{"formula": "alpha-strontium monoaluminate", "xc": "DFT (r2SCAN)", "lattice constant b [Å]": 8.807, "length of lattice vector c [Å]": 8.448, "beta [degrees]": 93.51, "experimental value": "a = 8.444, b = 8.822, c = 5.16 Å (298 K, powder diffraction, on the paper's own axes)"}
{"formula": "orthorhombic zinc monoarsenide", "sg": "#61", "xc": "DFT (r2SCAN)", "lattice constant b [Å]": 7.234, "experimental value": "a = 5.679, b = 7.277, c = 7.559 Å (powder, X-ray diffraction, on the paper's own axes)"}
{"formula": "orthorhombic barium zinc oxysulfide", "sg": "#63", "xc": "hybrid DFT (HSE06)", "lattice constant b [Å]": 12.941, "length of lattice vector c [Å]": 6.126, "experimental value": "a = 3.962, b = 12.854, c = 6.117 Å (240 K, diffraction, on the paper's own axes)"}
{"formula": "NaB15", "sg": "Imma", "xc": "DFT (r2SCAN)", "lattice constant b [Å]": 10.269, "length of lattice vector c [Å]": 8.433, "experimental value": "a = 5.847, b = 10.298, c = 8.415 Å (diffraction, on the paper's own axes)"}